a trigonal Sr3P2(10-10) slab in P-3m1 (17.6 Å slab) was studied in mBEEF, where its EA equals 3.36 eV. Within DFT-r2SCAN, Re substituting for Mo (site 2 of 2) in a sheet of Nb2WMo2S10 (1 in 4) is found to have an a-axis length of 3.257 Å, a b-axis lattice constant of 28.20 Å, a distance between the outermost atomic planes of 3.136 Å, an average of the 6 shortest interatomic distances from the doping site of 2.396 Å and a relative variation of the area per atom of -0.621 %. Within DFT-HSE06, a tetragonal Ti4Pd(001) slab in I4/mmm (8.5 Å slab) is found to have a N(E) within ~0.2 eV of E_F of 0.741 states/eV per atom. In experiments on undoped SrTaNO2 (alloy, I4/mcm), the band gap is 2.16 eV (diffuse reflectance). A neutral Ta-site vacancy in tetragonal SrTaNO2 in P4mm (simulation box of 30 atoms) was studied in DFT-HSE06, where its computed widest DOS gap near the Fermi level E_F equals 1.034 eV, its computed gap between the highest occupied and lowest unoccupied levels equals 1.010 eV and its largest single-site spin moment (m_max) equals 2.442 μB.